Calculated properties

| crystal | symmetry | system | theory | remark | result | expt. |
|---|---|---|---|---|---|---|
| wurtz-kesterite Li2ZnGeSe4 | - | nickel-on-lithium substitution (Ni_Li) (site 1 of 2), site fraction 1/8 | PBEsol | doubtful | calculated largest spacing between adjacent energy levels near the Fermi level 0.539 eV | undoped Li2ZnGeSe4 (Pc): band gap = 2.5 eV (powder, diffuse reflectance) |
| In5Sn2 | C2/m | neutral interstitial hydrogen (H_i), supercell of 28 atoms | PBEsol | - | average DOS within approximately ±0.4 eV of the Fermi level 0.473 states/eV per atom | - |
| CuHfNS | R-3m | iodine-on-sulfur substitution (I_S), site fraction 1/8 | optB86b-vdW | - | calculated largest spacing between adjacent energy levels near the Fermi level 0.532 eV; calculated energy of the lowest unoccupied state relative to the highest occupied state 0.000 eV | - |
| BaIrNiAs2(100) surface | I-4m2 | 4.0-Å-thick slab | r2SCAN | - | surface energy per unit area 0.76 J/m² | - |
| TiPt2(010) surface | Immm | 9.4-Å-thick slab | PBEsol | - | average DOS within approximately ±0.2 eV of the Fermi level 0.972 states/eV per atom | - |
| Hf2FeSi2 | C2/m | arsenic-on-silicon substitution (As_Si) (next to 1 Fe, 7 Hf and 1 Si), site fraction 1/12 | rev-vdW-DF2 | - | average DOS within approximately ±0.4 eV of the Fermi level 0.570 states/eV per atom | - |
| AuInSn2 | R3m | - | LDA | - | average DOS within approximately ±0.2 eV of the Fermi level 0.423 states/eV per atom; average electron speed at the Fermi level 10.09 10⁵ m/s | - |
| InGaZnO4 | R3m | platinum-on-zinc substitution (Pt_Zn), site fraction 1/4 | HSE06 | - | calculated largest spacing between adjacent energy levels near the Fermi level 1.247 eV; calculated energy of the lowest unoccupied state relative to the highest occupied state 1.247 eV | undoped InGaZnO4 (R-3m): band gap = 3.5 eV (single crystal) |
| Ca2AlSi | Amm2 | - | PET-OMat-S (machine-learned potential) | - | softest optical mode frequency at q = 0 (negative if unstable) 148.2 cm-1 | - |
| Ba3SrTa2O9 | P-3m1 | - | r2SCAN | - | single-crystal elastic constant C44 67.59 GPa; ν (Hill average) 0.269; longitudinal wave velocity of the polycrystalline aggregate 5.133 km s⁻¹; polycrystalline shear wave velocity 2.885 km s⁻¹; elastic Debye temperature θD 382.6 K | - |
| Co10InRh3Ni2 | Pm | - | HSE12s | - | net spin moment 1.55 Bohr magnetons per atom | - |
| SrRu2O6 | P-31m | phosphorus-on-oxygen substitution (P_O), site fraction 1/18 | r2SCAN | - | substitution energy 1.86 eV | - |
| Y2Pt3AuGa4 | P-4m2 | neutral platinum vacancy (V_Pt) (4-fold site), supercell of 30 atoms | PBEsol | - | average DOS within approximately ±0.4 eV of the Fermi level 0.524 states/eV per atom | - |
| Zn3SSeTe | Imm2 | - | Stillinger-Weber (force field) | - | V/N 23.8 Å³/atom | - |
| KSrBrI2 | Cmcm | neutral Sr-on-I antisite, 30-atom cell, from the pure elements | vdW-DF2 | doubtful: it includes the strain energy of another functional's geometry | defect formation enthalpy ΔHf 5.31 eV | - |
| La2Au3AgSi4 | P-4m2 | neutral Si vacancy (site 2 of 3), 30-atom cell, from the pure elements | HSE06 | doubtful: it includes the strain energy of another functional's geometry | defect formation enthalpy ΔHf 0.12 eV | - |
| Cs2TaF2Br4 | C2/m | neutral tantalum self-interstitial (Ta_i), supercell of 36 atoms | r2SCAN | - | average DOS within approximately ±0.4 eV of the Fermi level 0.281 states/eV per atom | - |
| SrPt2InSb(010) surface | P21/m | 6.8-Å-thick slab | r2SCAN | - | mean nearest-neighbour distance 2.759 Å; distance between the top and bottom atomic planes of the slab 5.010 Å; separation of the closest pair of atoms 2.576 Å | - |
| Cs2Sb2Al2O7 | P-3m1 | rubidium-on-cesium substitution (Rb_Cs), site fraction 1/6 | LDA | doubtful: it includes the strain energy of another functional's geometry | substitution energy 0.07 eV | - |
| TiIrCoAl | F-43m | iron-on-iridium substitution (Fe_Ir), site fraction 1/8 | r2SCAN+rVV10 | doubtful: the average over energy may be far from the value at the Fermi level itself, and can even change the other way | spin polarization near the Fermi level 86.12 % | - |
| SrCa5O6(010) surface | C2/m | 15.4-Å-thick slab | SOGGA | - | EA 1.41 eV | - |
| PbCd7S8 | Amm2 | neutral cadmium vacancy (V_Cd) (site 2 of 4), supercell size: 32 atoms, reference: pure elements | r2SCAN+rVV10 | doubtful: it includes the strain energy of another functional's geometry | defect formation enthalpy ΔHf 3.13 eV | - |
| Ta5Nb4Pt | - | (110) film, ≈9-Å-thick layer, film plane {110} in the underlying cubic frame | BEEF-vdW | - | workfunction 4.80 eV | - |
| CoNi3Cu2 | P4mm | (110) surface, 5.2 Å film | HSE06 | - | calculated energy band gap 0.00 eV | - |
| Na2AgCl3(100) surface | Immm | 7.9-Å-thick slab | PBEsol+D3(BJ) | doubtful: it includes the strain energy of another functional's geometry | surface energy per unit area 0.60 J/m² | - |
| MnFe5PtPd | Amm2 | gold-on-palladium substitution (Au_Pd), site fraction 1/4 | PET-OMat-S (machine-learned potential) | doubtful: it relaxed to a cell whose proportions differ from the given one's by over 8% | substitution energy 0.38 eV | - |
| InAsS3 | - | neutral arsenic antisite on the sulfur site (As_S) (next to 2 As and 1 In) in a sheet, supercell of 20 atoms | PBEsol+D3(BJ) | doubtful | workfunction 5.67 eV | - |
| MgZrTiO5 | Cm | neutral Ti vacancy (site 2 of 2), 48-atom cell | r2SCAN+D3(BJ) | - | calculated energy of the lowest unoccupied state relative to the highest occupied state 1.166 eV | - |
| HgB2C8N8 | P-3m1 | sheet, number of layers: 1 | LDA | - | calculated lowest direct band-gap energy E_dir 4.673 eV | - |
| BaMn2As2 | I4/mmm | Sr substituting for Ba, 1 in 5 | PBEsol | - | substitution energy 0.27 eV | - |
| Cs2MgI4 | I4/mmm | (100) surface, 14.5 Å film | r2SCAN | - | surface energy per unit area 0.13 J/m² | - |
| LaSe2 | P21/c | tellurium-on-selenium substitution (Te_Se) (next to 1 Se), site fraction 1/16 | PBEsol | - | substitution energy 0.52 eV | - |